First-principles data

At the PET-OMat-S (machine-learned potential) level, GeSiC2 [R3m] shows an average volume per atom of 11.8 Å³/atom.
At the PET-OMat-S (machine-learned potential) level, LiPd2Au9 [P-3m1] shows an average volume per atom of 17.1 Å³/atom.
According to MS1, A15 V3Sn (biaxially strained by +0.5% in the (001) plane) has an average volume per atom of 15.2 Å³/atom. Experimentally, unstrained V3Sn (Pm-3n) has a volume of 14.99 Å³/atom (diffraction).
At the DFT-r2SCAN level, LuSeF [P63/mmc] shows an average volume per atom of 17.5 Å³/atom.